DFT results

Within DFT-r2SCAN, CoAg (space group R-3m, No. 166) (ferromagnetic) is found to have a net magnetic moment μ of 0.9 Bohr magnetons per atom.
BaPt5 (space group P6/mmm, No. 191) was studied in revPBE, where its density of electronic states g(E) within roughly 0.2 eV on either side of the Fermi level equals 0.633 states/eV per atom.
germanium-I was studied in DFT-PBE, where its volume equals 24 Å3/atom. In the lab, it shows a volume of 22.63 Å³/atom (diffraction).
Zn4S3Te (space group Cm, No. 8) was studied in DFT-PBE, where its VRH shear modulus G equals 28.09 GPa and its Hill Young's modulus EH equals 72.77 GPa.